First-principles data

| formula | symmetry | case | experimental value | functional | calculated band gap [eV] |
|---|---|---|---|---|---|
| PdTiSc | P6̄2m | fixed ScTiNi cell | - | DFT-HSE06 | 0.00 |
| wurtzite-stannite CdCu₂GeS₄ | Pmn2₁ | +1% (010) biaxial strain, out-of-plane dimension fixed | unstrained CdCu2GeS4 (Pmn21): band gap = 2.04 eV (powder, external quantum efficiency edge) | DFT-HSE06 | 1.71 |
| Co5NiCu4 | P3m1 | - | - | HSEsol | 0.00 |
| Si₂CN₄ | Aea2 | -4.5% (010) biaxial strain, out-of-plane dimension fixed | - | DFT-r2SCAN | 4.83 |